First-principles data

| crystal | symmetry | case | functional | remark | volume [Å^3/atom] | measured |
|---|---|---|---|---|---|---|
| rhombohedral GaCoB2O6 | R-3, #148 | ferromagnetic (10-10) planes stacked antiferromagnetically | PBEsol | - | 8.2 | - |
| hexagonal HfGe | P6_3/mmc, #194 | - | PBEsol | doubtful: two programs disagree under PBEsol | 20.3 | - |
| triclinic C14H14Cl2HgN2O | P-1, #2 | - | r²SCAN+D3(BJ) | - | 10.9 | volume 11.55 Å³/atom (293 K, diffraction) |
| 4H hexagonal silver | - | under uniaxial strain of -3% in the [0001] direction | revTPSS | - | 16.5 | unstrained Ag (P63/mmc): volume 18.04 Å³/atom (diffraction) |
| MnPd4CuGa2 | P4/mmm | at 3 GPa | PET-OMat-S (machine-learned potential) | - | 14.2 | - |
| monoclinic C7H5P | Pc, #7 | at 0.5 GPa | HSE06+D3 | - | 11.8 | - |
| monoclinic GaN4 | C2/m, #12 | - | r2SCAN | - | 9.5 | - |
| Sr4PbTe5 | I4/mmm | - | SevenNet-l3i5 (machine-learned potential) | - | 37.7 | - |
| triclinic C20H16Cl4Cu4As4 | P-1, #2 | - | rVV10 | - | 12.9 | - |
| monoclinic BiSbS3 | C2/m, #12 | - | PBEsol | - | 23.9 | - |
| tetragonal Cu2LuMg | P4/mmm, #123 | - | PBEsol | - | 17.0 | - |
| BaAgNaSe2 | Cmme | - | SevenNet-l3i5+D3(BJ) (machine-learned potential) | - | 26.3 | - |